{"compound": "ScPdAg", "space_group": "I4mm", "system": "Pt substituting for Pd, 1 in 9", "method": "HSEsol", "N(E) within ~0.4 eV of EF [states/eV per atom]": 0.441}
{"compound": "Ba8IrO2", "space_group": "P-1", "system": "neutral Ba vacancy (9-fold site), 33-atom cell", "method": "DFT-r2SCAN", "remark": "doubtful: the average over energy may be far from the value at the Fermi level itself, and can even change the other way", "N(E) within ~0.4 eV of EF [states/eV per atom]": 0.825}
{"compound": "Rb2Pd3S4", "space_group": "Fddd, #70", "system": "(010) surface, t_film = 8.0 Å", "method": "DFT-r2SCAN", "workfunction [eV]": 4.50}
{"compound": "Hf3Co2Ga4", "space_group": "P-6", "system": "Sn substituting for Ga (9-fold site), 8.33% Sn", "method": "DFT-HSE06", "N(E) within ~0.4 eV of EF [states/eV per atom]": 0.321}
{"compound": "Cs3Rb2AuBi2", "space_group": "R-3m, #166", "method": "DFT (LDA)", "CBM effective mass [m_e]": 0.14}
{"compound": "InBiS2", "space_group": "C2/m, #12", "system": "(010) surface, t_film = 5.6 Å", "method": "r²SCAN+SOC", "remark": "doubtful: it includes the strain energy of another functional's geometry", "surface energy σ [J/m^2]": 0.35}
{"compound": "HfZr3SiC2", "space_group": "Cmcm, #63", "method": "DFT-PBEsol", "N(E) within ~0.4 eV of EF [states/eV per atom]": 0.466, "G_Hill [GPa]": 104.4, "Young's modulus E in the Hill approximation [GPa]": 261.4, "highest Gamma-point phonon wavenumber of the calculated cell [1/cm]": 575.0, "mixing energy relative to Zr4SiC2 and Hf4SiC2 in the Cmcm structure [meV/atom]": 3.287, "Poisson's ratio (Voigt–Reuss–Hill average)": 0.252}
{"compound": "TiVC", "space_group": "R3m", "method": "DFT-r2SCAN", "unit-cell parameter a [Å]": 3.003, "cell parameter along the c axis [Å]": 13.86, "crystal density [g/cm3]": 5.103, "mean nearest-neighbour (NN) spacing [Å]": 2.043, "shortest interatomic distance [Å]": 2.007}
{"compound": "ordered In0.25Ga0.75P0.75As0.25", "space_group": "Amm2, #38", "system": "Sn-for-Ga substitution (Sn_Ga) (next to 1 As and 3 P), 1 in every 12 substituted", "method": "DFT-HSE06", "theoretical widest DOS gap near the Fermi level EF [eV]": 1.386, "theoretical HOMO-LUMO energy gap ΔEHL [eV]": 0.000}
{"compound": "Sr2LaCoMnO7", "space_group": "I4mm", "system": "F substituting for O (next to 1 Co and 1 Mn), 1 in 28", "method": "DFT-PBEsol", "unit-cell parameter a [Å]": 3.803, "cell parameter along the c axis [Å]": 19.83, "average of the 2 shortest interatomic distances from the doping site [Å]": 2.046, "volume change per atom [%]": 0.693}
{"compound": "ordered Hg0.2Zn0.8S0.2Te0.8", "space_group": "R3m, #160", "system": "(11-20) surface, t_film = 8.5 Å", "method": "rev-vdW-DF2", "remark": "doubtful: it includes the strain energy of another functional's geometry", "surface energy σ [J/m^2]": 0.27}
{"compound": "Ti4SnBiN2", "space_group": "P-6m2, #187", "method": "DFT-r2SCAN", "unit-cell parameter a [Å]": 3.235, "cell parameter along the c axis [Å]": 13.23}
{"compound": "IrPt", "space_group": "R-3m, #166", "method": "DFT-r2SCAN", "unit-cell parameter a [Å]": 2.758, "cell parameter along the c axis [Å]": 27.00, "crystal density [g/cm3]": 21.70, "mean nearest-neighbour (NN) spacing [Å]": 2.708, "shortest interatomic distance [Å]": 2.659}
{"compound": "Ga2Al2BAs5", "space_group": "R3m, #160", "system": "neutral Ga vacancy (V_Ga) (site 2 of 2), periodic cell with 40 atoms", "method": "DFT-PBEsol", "theoretical HOMO-LUMO energy gap ΔEHL [eV]": 0.000}
{"compound": "Ca3Mg2Ag", "space_group": "P4/mmm, #123", "system": "Zn-for-Mg substitution (Zn_Mg), 1 in every 8 substituted", "method": "vdW-DF-cx", "remark": "doubtful: it includes the strain energy of another functional's geometry", "substitutional energy [eV]": -0.03}
{"compound": "C15 NbCo2", "system": "Ag-for-Co substitution (Ag_Co), 1 in every 16 substituted", "method": "DFT-r2SCAN", "substitutional energy [eV]": 1.81}
{"compound": "MgZn6O7", "space_group": "Imm2", "system": "neutral Zn vacancy (site 2 of 3), 28-atom cell, from the pure elements", "method": "DFT-PBEsol", "formation energy [eV]": 5.61}
{"compound": "LaSeO3F", "space_group": "P-1", "system": "(100) surface, 9.2 Å film", "method": "TM", "electron affinity χ [eV]": 2.55}
{"compound": "Sn2Pt3S3Se7", "space_group": "P3m1, #156", "system": "neutral Se vacancy (V_Se) (site 3 of 7), 45-atom supercell, referenced to the pure elements", "method": "r²SCAN+rVV10", "formation energy [eV]": 1.52}
{"compound": "2H-AlN", "method": "DFT-r2SCAN", "theoretical widest DOS gap near the Fermi level EF [eV]": 4.880, "theoretical HOMO-LUMO energy gap ΔEHL [eV]": 4.880, "experimental value": "band gap 6.28 eV (hexagonal, 0 K)"}
{"compound": "ZrSSe", "space_group": "P2/m", "system": "sheet, 3 layers", "method": "rVV10", "VBM depth below vacuum [eV]": 5.98}
{"compound": "trirutile-type MgBi2O6", "system": "(001) surface, t_film = 19.6 Å", "method": "HISS+SOC", "theoretical smallest valence-to-conduction band gap at the same k-point [eV]": 2.403, "experimental value": "bulk MgBi2O6 (P42/mnm): band gap 1.8 eV (powder, optical band gap)"}
{"compound": "ScHfP2", "space_group": "I4_1/amd, #141", "system": "(110) surface, t_film = 3.7 Å", "method": "DFT-PBEsol", "workfunction [eV]": 3.76}
{"compound": "BaAu2AgGa", "space_group": "I-4m2", "system": "(100) surface, 6.7 Å film", "method": "r²SCAN+SOC", "theoretical band gap [eV]": 0.00}